Simulation summary

Task: estimate the PET-OMat-S (machine-learned potential) result for AgGa5 [I4/mcm].
Answer: energy of formation 0.03 eV per atom

Task: estimate the DFT (PBEsol) result for strontium vanadium niobium oxide (Sr2VNbO6) [C2/m] (spins ferromagnetic).
Answer: bulk modulus 156 GPa

Q: What does r²SCAN+rVV10 give for intermetallic FeNi5 [Cmmm] (on the lattice of FePd5)?
A: The density of states within about 0.2 eV of the Fermi level is 0.797 states/eV per atom, the spin polarisation near the Fermi level is -62.12 % and the largest spin moment on one atom is 3.379 μB.

Task: estimate the DFT (r2SCAN) result for stannite copper cadmium germanium selenide (+1% biaxial strain in the (001) plane).
Answer: lattice constant a 5.835 Å, lattice constant c 10.94 Å, density 5.602 g/cm³, mean distance to the nearest neighbour 2.445 Å, shortest distance from Ge to its first shell of neighbours 2.410 Å and longest distance from Ge to its first shell of neighbours 2.410 Å
As measured, unstrained Cu2CdGeSe4 (tetragonal stannite, I-42m) has a = 5.748, c = 11.053 Å (diffraction). As measured, unstrained Cu2CdGeSe4 (α, stannite type, I-42m) has a density of 5.45 g/cm³.

Task: estimate the PBEsol+DMFT result for YTiGe [I4/mmm].
Answer: largest lasting moment of a d shell in the paramagnet 0.541 μB, largest instantaneous moment of a d shell 1.701 μB and mass enhancement of the quasiparticles 1.291

Task: estimate the PBEsol+SOC result for CuFeC5N6O [I4mm].
Answer: largest spin moment on one atom 0.633 μB and largest orbital moment on one atom, in size 0.099 μB

Task: estimate the hybrid DFT (HSE06) result for Ga3Al3S6TeSe2 [Cm] (+3% biaxial strain in the (001) plane, other dimensions held).
Answer: mean distance to the nearest neighbour 2.336 Å, shortest distance from Te to its first shell of neighbours 2.529 Å and longest distance from Te to its first shell of neighbours 2.535 Å

Q: What does DFT (r2SCAN) give for TiTa5Ge3 [R3] (+1.6% biaxial strain in the (0001) plane)?
A: The computed band gap is 0.00 eV.

Task: estimate the DFT (r2SCAN) result for Lu2S2Te [Immm] (on the lattice of In2S2Te).
Answer: computed smallest direct gap 2.090 eV

Q: What does DFT (PBEsol) give for intermetallic Ru3Co2Al5 [R-3m] (at 12 GPa)?
A: The reflectance at 589 nm is 45.85 %, the refractive index at 589 nm is 3.014, the extinction coefficient at 589 nm is 2.481, the refractive index at 193 nm is 2.542 and the extinction coefficient at 193 nm is 1.448.

Q: What does DFT (r2SCAN) give for potassium lead cadmium telluride (K2PbCd2Te4) [C2/m] (-1% uniaxial strain along [100])?
A: The computed band gap is 1.45 eV.

Task: estimate the DFT (PBEsol) result for rubidium silver gold sulfide (RbAg2AuS2) [C2/c].
Answer: energy of formation -0.42 eV per atom

Task: estimate the r²SCAN+rVV10 result for molybdenum titanium selenide (Mo2TiSe6) [P-31m].
Answer: energy of formation -0.75 eV per atom

Task: estimate the OFR2 result for Co8Ge [I4/mmm] (remark: doubtful: it includes the strain energy of another functional's geometry).
Answer: energy of formation -0.02 eV per atom

Task: estimate the DFT (PBEsol) result for FeLi2GeSe4 [Pmn2_1].
Answer: volume 22.8 Å³ per atom

Q: What does PBEsol+D3(BJ) give for barium gold aluminum fluoride (BaAuAlF6) [P312] (at 1.5 GPa)?
A: The computed smallest direct gap is 1.484 eV.

Q: What does rVV10 give for C5H4Br2OS2 [C2/c] (at 1 GPa)?
A: The volume is 13.9 Å³ per atom.
In experiments on C5H4Br2OS2 (C2/c) at ambient pressure, the volume is 15.00 Å³/atom (100 K, diffraction).

Task: estimate the hybrid DFT (HSE06) result for ordered Hg0.2Zn0.8S0.2Se0.8 [R3m].
Answer: computed band gap 1.22 eV

Q: What does rVV10 give for tungsten tin sulfide (WSn2S6) [R-3]?
A: The energy of formation is -0.54 eV per atom.

Task: estimate the DFT (PBEsol) result for intermetallic Ca4PtAg [C2/c] (+1.6% biaxial strain in the (001) plane).
Answer: volume 29.5 Å³ per atom

Q: What does PBE0 give for InGaPSb [P-4m2]?
A: The volume is 27.0 Å³ per atom.

Task: estimate the GAM result for FeHfBC [P4/nmm] (remark: not the ground state; doubtful).
Answer: energy of formation -0.15 eV per atom

Task: estimate the DFT (PBEsol) result for RuAgF6 [R-3] (-1.2% uniaxial strain along [0001]).
Answer: volume 14.7 Å³ per atom

Q: What does DFT (r2SCAN) give for Al2CoAu2MnTi2 [P-4m2] (remark: doubtful)?
A: The net moment is 0.24 μB per atom.

Q: What does DFT (PBEsol) give for sodium silver hafnium telluride (NaAg3HfTe4) [P-43m] (+1.6% uniaxial strain along [001])?
A: The volume is 31.3 Å³ per atom.

Q: What does PET-OMat-S (machine-learned potential) give for intermetallic TiPd7 [P-6m2]?
A: The volume is 15.2 Å³ per atom.

Q: What does DFT (r2SCAN) give for calcium ruthenium trioxide (CaRuO3) [P6_3/mmc]?
A: The volume is 11.9 Å³ per atom.
Measurements on CaRuO3 (Pnma) find a volume of 11.29 Å³/atom (diffraction).

Task: estimate the GFN1-xTB (tight binding) result for Ge7C [P-43m] (remark: without LO-TO splitting).
Answer: top optical phonon 311 cm⁻¹

Q: What does PBEsol+DMFT give for Ti2TaS2Se4 [Cm] (-1.5% biaxial strain in the (001) plane)?
A: The computed band gap is 0.00 eV.

Task: estimate the DFT (LDA) result for ScInO3 [P63/mmc].
Answer: mean electron mass 0.30 electron masses

Task: estimate the DFT (r2SCAN) result for KCaNb2O6 [Cmmm].
Answer: energy of formation -2.98 eV per atom

Q: What does hybrid DFT (HSE06) give for Mo2Y2O7 pyrochlore (+2% biaxial strain in the (001) plane, other dimensions held)?
A: The largest spin moment on one atom is 1.812 μB.